DFT results

ordered CuAl0.5Ga0.5O2 (space group P312, no. 149) | SevenNet-l3i5 (machine-learned potential) | volume: 10.8 Å³/atom
PbHgO2 (space group Pmma, no. 51) | r2SCAN | density of states within about 0.2 eV of the Fermi level: 0.200 states/eV per atom
Ba3ZrTi2O9 (space group Cmm2, no. 35), P = 10 GPa | rigid-ion Morse (force field) (remark: doubtful) | volume: 12.8 Å³/atom
ordered Si0.5Ge0.5 (space group I-4m2, no. 119), +3% strain along [110], no Poisson relaxation | r2SCAN | theoretical band gap: 0.56 eV; vs experimental value: Si0.5Ge0.5 (alloy, amorphous): optical gap 1.43 eV (film, hydrogenated a-Si,Ge:H, about 50 at.% Ge, magnetron sputtered, Tauc plot)
KLiAu2S2 (space group Amm2), +0.8% biaxial strain in the (001) plane | HSE06@PBE | theoretical band gap: 2.74 eV
ordered Ta1.5Nb0.5O5 (space group Pm, no. 6) | PBE | mean electron effective mass: 0.57 m_e
GeSc2Se4, sheet | vdW-DF-C09 (remark: doubtful) | electron affinity: 4.97 eV
β-SnSe, -2% isotropic strain within the (010) plane | LDA | volume: 24.6 Å³/atom; vs experimental value: unstrained SnSe (Fm-3m): volume 27.27 Å³/atom (diffraction)
Ti2TaC2Si (space group P6_3mc, no. 186) | PET-MAD-S 1.6 (machine-learned potential) | elastic constant C44: 146.2 GPa
PtSSe (space group P3m1, no. 156), P3m1 ordering, 25% unlike pairs | PBE+D3(BJ) | volume: 19.7 Å³/atom
NaEu2AlP2 (space group Ibam) | PBE+U | formation energy: -0.63 eV/atom
IrMoO5 (space group Amm2), +1.6% biaxial strain in the (001) plane | SevenNet-0 (machine-learned potential) | volume: 14.0 Å³/atom